First-principles data

| crystal | space group | case | method | remark | cell volume per atom [Å^3/atom] | experimental value |
|---|---|---|---|---|---|---|
| delta′-dititanium nitride | I4_1/amd | ε_biax = -0.8% in the (001) plane | GFN1-xTB (tight binding) | - | 12.2 | unstrained Ti2N (I41/amd): volume 12.58 Å³/atom (diffraction) |
| ordered In0.8Ga0.2N | R-3m | - | PBE | - | 12.4 | - |
| ordered Ga0.5In0.5As0.5Sb0.5 | Pmm2 | +1% [010] uniaxial strain | PET-OMat-S (machine-learned potential) | - | 30.0 | - |
| Sr3Nb2S7 | C2/m | pressure: 1 GPa | r²SCAN+rVV10 | - | 23.2 | - |
| SiO2 | Ima2 | - | PBE | - | 18.4 | SiO2 (P3221): volume 12.57 Å³/atom (diffraction) |
| ordered Hf0.5Zr0.25Ti0.25Si | Pm | ε_biax = +1.5% in the (100) plane | PET-OMAD-S (machine-learned potential) | - | 16.7 | - |
| nickel monosilicide | Pmmn | pressure: 12 GPa | GFN1-xTB (tight binding) | doubtful: it relaxed to a cell whose proportions differ from the given one's by over 8% | 12.1 | NiSi (Pnma) at ambient pressure: volume 12.09 Å³/atom (diffraction) |
| MnFeNi6 | P4/mmm | +3% uniaxial strain along [001] | LDA | - | 10.4 | - |
| titania | P3_221 | - | PET-OMAD-S+D3(BJ) (machine-learned potential) | - | 19.3 | TiO2 (P42/mnm): volume 10.39 Å³/atom (diffraction) |
| HfPtS4 | P2/m | - | PBE+D3(BJ) | - | 19.7 | - |
| ordered Sn0.0625Si0.4375Ge0.5 | Cm | ε_biax = -1.2% in the (100) plane | PBE | - | 22.4 | - |
| baddeleyite (zirconium oxide) | - | ε_biax = -0.8% in the (100) plane | rigid-ion Morse (force field) | - | 11.7 | unstrained ZrO2 (P21/c): volume 11.73 Å³/atom (298 K, diffraction) |